Calculated properties

With optB88-vdW, we obtain for Xe (R-3m, rhombohedral) (pressure: 4 GPa) a calculated minimum vertical band gap of 6.476 eV. Experimentally, Xe (Fm-3m) at ambient pressure has a band gap of 9.3 eV (exciton series limit in absorption and reflection).